Compound & Space group & System & Functional & Remark & Result & experiment \\
\hline
ordered Sn$_{0.5}$Ge$_{0.5}$S & Pmn2$_1$, no. 31 & - & rVV10 & without LO-TO splitting & maximum zone-center phonon frequency (no LO-TO splitting) 294 1/cm & - \\
Ag$_2$Cr$_3$SbO$_8$ & R$\bar{3}$m, no. 166 & - & DFT (r2SCAN) & - & max. atomic spin moment m$_s$ 2.950 μ_B & - \\
TiSSe & P$\bar{3}$m1, no. 164 & - & DFT-PBE & - & D(E) averaged from about 0.2 eV below to about 0.2 eV above E$_F$ 0.268 states/eV per atom & - \\
ordered Ge$_{1.5}$Si$_{1.5}$N$_4$ & C2, no. 5 & +2% biaxial strain in the (010) plane & LAK & doubtful & hole eff. mass (directional harmonic avg.) 1.458 mₑ & - \\
Pt$_4$VNb$_3$O$_{13}$ & R3m, no. 160 & - & PBE+U & - & cell volume per atom 13.6 Å^3/atom & - \\
SbBPAs & R3m & - & r²SCAN+rVV10 & - & cell volume per atom 18.6 Å^3/atom & - \\
In$_4$Al$_2$P$_3$Sb$_3$ & Cm, no. 8 & +1.5% biaxial strain in the (001) plane & DFT-PBEsol & - & cell volume per atom 28.4 Å^3/atom & - \\
ReMo$_3$Se$_8$ & Imm2, no. 44 & - & r²SCAN+rVV10 & - & D(E) averaged from about 0.4 eV below to about 0.4 eV above E$_F$ 0.233 states/eV per atom & - \\
ZrCoCuAs & I4$_1$/amd, no. 141 & - & DFT-PBE & - & magnetic moment 0.29 μB/atom & - \\
KZnCO$_3$F & P$\bar{6}$m2, no. 187 & - & DFT (LDA) & - & cell volume per atom 11.8 Å^3/atom & KZnCO3F (P-6c2): volume 13.02 Å³/atom (293 K, diffraction) \\
ZnGaPS & R3m, no. 160 & -0.5% biaxial strain in the (0001) plane & DFT (r2SCAN) & - & energy relative to the unstrained structure 0.680 meV atom⁻¹; average in-plane stress (σ$_{xx}$ + σ$_{yy}$)/2 (tensile > 0) -0.946 GPa & - \\
calcite-type GaBO$_3$ & R$\bar{3}$c, no. 167 & - & DFT (LDA) & - & calculated bandgap 4.09 eV & - \\
Ti$_3$SnS$_8$ & - & isolated sheet & DFT (r2SCAN) & doubtful: it includes the strain energy of another functional's geometry & E$_{form}$ -1.18 eV atom⁻¹ & - \\
Ag$_2$PbAsI & P3m1, no. 156 & - & r²SCAN+rVV10 & - & cell volume per atom 27.4 Å^3/atom & - \\
ZnBi$_2$TiO$_6$ & R3, no. 146 & - & DFT-PBE & - & E$_{form}$ -1.76 eV atom⁻¹ & - \\
ordered Zr$_{0.5}$Ti$_{0.5}$O$_2$ & P$\bar{4}$m2, no. 115 & - & LAK & doubtful & average electron effective mass 1.19 mₑ & - \\